When Ge3Sn (P-3m1, trigonal) is calculated with SevenNet-l3i5 (machine-learned potential), the volume is 26.7 Å³/atom.
When InGa4 (P4/nbm, tetragonal) is calculated with DFT-PBEsol, the volume is 20.1 Å³/atom.
When Cs2AuPBr6 (P4/mmm, tetragonal) is calculated with r2SCAN+D3(BJ), the volume is 31.2 Å³/atom.
When Cd3ZnSe2Te2 (P3m1, trigonal) (-4.5% uniaxial strain along [0001]) is calculated with DFT (r2SCAN), the volume is 29.9 Å³/atom.
When unstrained LiNbO3 (R3c) is measured, the volume is 10.55 Å³/atom (diffraction). We ran DFT-PBEsol on ferroelectric LiNbO3 (R3c) (-3% biaxial strain in the (11-20) plane) and found that its volume is 10.1 Å³/atom.
We ran PBE+U on Ag2NiGaF7 weberite and found that its volume is 13.7 Å³/atom.
We ran SevenNet-l3i5 (machine-learned potential) on MgSn4O5 (P63mc) (remark: doubtful: it relaxed to a cell whose proportions differ from the given one's by over 8%) and found that its volume is 20.8 Å³/atom.
We ran EAM (force field) on CuAl5 (Pmmn) (at 1.5 GPa) and found that its volume is 14.6 Å³/atom.